DFT results

Formula, Symmetry, Method, Volume per atom [Å^3/atom], experiment
tetragonal LiOH·2H2O, I4cm, r2SCAN+rVV10, 7.1, -
tetragonal CoFe3As2, P-4m2, r²SCAN, 13.8, -
orthorhombic AlRbCl4, Pnma, r2SCAN+rVV10, 29.1, -
orthorhombic PSBr3, Pnma, r2SCAN+D4, 33.8, -
monoclinic MnSbF8, C2/c, r2SCAN+U+rVV10, 13.9, -
hexagonal CuHfGe, P-62m, r²SCAN, 15.8, -
cubic Cs2SiF6, Fm-3m, r²SCAN, 19.5, volume 19.52 Å³/atom (diffraction)
hexagonal BeKAs, P6_3/mmc, r2SCAN+rVV10, 22.3, -
ThSiN3, P21/c, r²SCAN, 12.2, -
CaCdO2, P63/mmc, r2SCANh, 13.2, -
triclinic LiNiSe2O8, P-1, r²SCAN, 11.5, -
orthorhombic CuNi4Eu, Cmmm, r²SCAN, 13.9, -
orthorhombic LiCON, Pca2_1, r²SCAN, 6.8, -
LuCoC2, Amm2, r²SCAN, 11.3, -
orthorhombic AlHo, Pbcm, GGA-PBE, 23.2, -
tetragonal ZnSr2N2, I4/mmm, r2SCAN+rVV10, 18.7, volume 19.24 Å³/atom (diffraction)
orthorhombic CrS3, Pnnm, r²SCAN, 18.2, -
monoclinic TaSbO4, C2/c, r²SCAN, 13.7, TaSbO4 (Pnna): volume 13.37 Å³/atom (diffraction)
rhombohedral PbCO3, R3m, r²SCAN, 13.2, PbCO3 (Pnma): volume 13.50 Å³/atom (diffraction)
rhombohedral PbBaLi2F6, R3, GGA-PBEsol, 12.3, -
monoclinic AlFe8Mn3S16, Pm, r²SCAN, 17.8, -
cubic Li3Sb, -, HSE, 17.3, volume 17.75 Å³/atom (diffraction)
rhombohedral NiNaF3, R3c, r2SCAN+U, 11.6, "NiNaF3 (Pnma): volume 11.42 Å³/atom (293 K, diffraction)"
rhombohedral Nb2Li16ON8, R-3, r²SCAN, 9.5, -
monoclinic CrLi3Cl6, C2/m, r2SCAN+rVV10, 19.1, -
tetragonal Sn4RuLi, I4/mcm, GGA-PBE, 21.2, volume 20.43 Å³/atom (diffraction)
tetragonal CuNdOTe, P4/nmm, r²SCAN, 19.8, -
Cu2ZnS2, P-3m1, HSEsol, 14.8, -
Cs2Tl2Bi, Cmce, GGA-PBE, 53.7, -
rhombohedral BeNiFe3Si3, R3, r²SCAN, 10.7, -
rhombohedral FrIF, R-3m, r2SCAN+rVV10, 41.5, -
monoclinic Zr3Cu4Ba2S10, C2/m, r2SCAN+rVV10, 21.9, -